Calculated properties

| Compound | Space group | System | Functional | Remark | Result | expt. |
|---|---|---|---|---|---|---|
| orthorhombic WRuO4 | Cmmm | P_O (next to 2 Ru and 1 W), 6.25% P doping | DFT (PBE) | - | electronic DOS in a window of about ±0.4 eV centered on the Fermi energy 0.407 states/eV per atom | - |
| cubic LuFe2 | Fd-3m | - | DFT (PBEsol) | - | electronic DOS in a window of about ±0.4 eV centered on the Fermi energy 0.911 states/eV per atom; spin polarization around the Fermi energy -2.14 %; largest single-site spin moment (m_max) 1.621 Bohr magnetons | ordered moment = 1.67 μB (for Fe, polarized neutron scattering) |
| cubic copper diselenide | Pa-3 | S_Se, 6.25% S doping | DFT (PBEsol) | - | a-axis length 6.028 Å; avg. dopant–NN distance (4 neighbors) 2.394 Å; per-atom volume change ΔV/V0 -1.050 % | - |
| eta2-AlCu | C2/m | neutral Al vacancy (next to 6 Al and 6 Cu), 30-atom cell | DFT (PBEsol) | - | average nearest-neighbor outward relaxation at the defect site -0.057 Å; largest displacement of a host atom 0.150 Å | - |
| orthorhombic Ni3Pd (100) | Pmmn | d_slab = 4.2 Å | DFT (PBE) | - | electronic DOS in a window of about ±0.2 eV centered on the Fermi energy 1.870 states/eV per atom; spin polarization around the Fermi energy -78.96 %; largest single-site spin moment (m_max) 0.762 Bohr magnetons | - |
| SnGeSb2 | I-42d | (110) surface, 5.7 Å film | DFT (PBEsol) | doubtful | electronic DOS in a window of about ±0.2 eV centered on the Fermi energy 0.259 states/eV per atom | - |
| WRh3 | P63/mmc | (0001) surface, 4.3 Å film | DFT-LDA | - | electronic DOS in a window of about ±0.2 eV centered on the Fermi energy 1.333 states/eV per atom | - |
| Ru2AlGe | P4/mmm | - | DFT (PBEsol) | doubtful | electronic DOS in a window of about ±0.4 eV centered on the Fermi energy 0.461 states/eV per atom | - |
| rhombohedral AlTaCSi | R3m | - | DFT (PBE) | - | a-axis length 3.052 Å; unit-cell parameter c 19.81 Å; mass density 7.729 g/cc; ⟨dNN⟩ 2.256 Å; shortest interatomic distance d_min 2.042 Å | - |
| hexagonal Na3Sb | P63/mmc | - | WC | doubtful: it includes the strain energy of another functional's geometry | formation enthalpy -0.4 eV/atom | formation enthalpy = -212.5 kJ/mol (solution calorimetry in 1 M HCl) |
| hexagonal TaNb2N3 | P-6m2 | Sb_Nb, 1 out of 8 | r2SCAN meta-GGA | doubtful: it includes the strain energy of another functional's geometry | energy of substitution 5.8 eV | - |
| trigonal InGa4AlN6 | P3m1 | Fe_Ga (site 2 of 4), 25% Fe doping | PBE+U | doubtful: the moment doesn't fit the electron count, so bands are partly filled on this k-mesh | total spin moment per cell 4.803 Bohr magnetons; largest single-site spin moment (m_max) 3.661 Bohr magnetons | - |